With PET-OMat-S (machine-learned potential), we obtain for InSbTi (P4/nmm, No. 129) (remark: without LO-TO splitting) a highest optical phonon frequency at Γ of 212 cm-1.
With DFT-PBEsol, we obtain for CdHg₂MgTe₄ (Cm, No. 8) a formation energy of -0.37 eV/atom.
Calculations on ordered SrSe₀.₅Te₀.₅ (R3̄m, No. 166) with PET-OMAD-S (machine-learned potential) yield a volume of 32.8 Å³ per atom.
Calculations on beta-cristobalite O₂Si (I4̄2d, No. 122) (-2% [110] uniaxial strain) with r²SCAN+rVV10 yield a volume of 14.1 Å³ per atom. In the lab, unstrained O2Si (P3221) shows a volume of 12.56 Å³/atom (diffraction).
With PET-OMAD-S (machine-learned potential), we obtain for Al₂B₄N₃P₃ (C222, No. 21) a B_0 of 178 GPa.
With DFT-r2SCAN, we obtain for Cu₃GaMg₄ (P4/mmm, No. 123) (keeping the Mg₄Au₃Ga lattice) (remark: doubtful) an electronic DOS in a window of about ±0.2 eV centered on the Fermi energy of 0.319 states/eV per atom.
With DFT-PBEsol, we obtain for As₂Ga₂InP (Imm2, No. 44) a softest optical mode frequency at q = 0 (negative if unstable) of 58.56 cm-1, a κ_l,avg (300 K) of 22.19 W/(m·K) and an average lattice thermal conductivity of the isotopically pure crystal at 300 K of 22.41 W/(m·K).
Calculations on HfIn₃Nb₂Ti₆ (Cmmm, No. 65) ((001)-plane biaxial strain: -2.4%) with DFT-r2SCAN yield an electronic DOS in a window of about ±0.4 eV centered on the Fermi energy of 1.043 states/eV per atom, an energy difference ΔE with respect to the unstrained lattice of 9.590 meV/atom and a mean in-plane normal stress in the tension-positive convention of -3.505 GPa.